When PbTe (Fm-3m) is measured, the formation enthalpy is -0.36688 eV/atom (altaite, 298.15 K). According to optB86b-vdW, B1 lead telluride has a formation energy of -0.4 eV/atom.

Experiment gives WC (P-6m2) a = 2.906, c = 2.837 Å (simple hexagonal, 298 K). At the r²SCAN level, hexagonal tungsten carbide shows an a-axis lattice constant of 2.915 Å and a cell parameter along the c axis of 2.838 Å.

At the G0W0 and the Bethe-Salpeter equation, for the lowest exciton, which may be dark or indirect level, orthorhombic BaBr2 (Pnma) (on the r2SCAN+rVV10 structure) shows a calculated optical band gap of 6.27 eV.

At the LAK level, Ca4Al6WO16 (I-43m) shows a formation energy of -3.2 eV/atom.

In the lab, ZnGa2O4 (Fd-3m) shows a Young's modulus of 227 GPa (polycrystal). At the revPBE+D3 level, spinel zinc gallate (Fd3̄m, cubic) shows a polycrystalline shear modulus G of 77.3 GPa, an E_iso of 202 GPa, a Poisson's ratio (polycrystalline average) of 0.307, an elastic stiffness constant C11 of 238 GPa, an elastic stiffness constant C12 of 143 GPa and an elastic stiffness constant C13 of 143 GPa.

At the r²SCAN level, LiEuPSe4 (Ama2) shows a volume per atom of 26 Å^3/atom.

In the lab, NdPt2 (Fd-3m) shows a = 7.694 Å (C15 Cu2Mg type). At the AM05 level, cubic Laves phase NdPt₂ shows an a-axis lattice constant of 7.681 Å.

At the B3LYP level, CsCl-type HfRh shows a net magnetic moment μ of 0.2 μB per atom.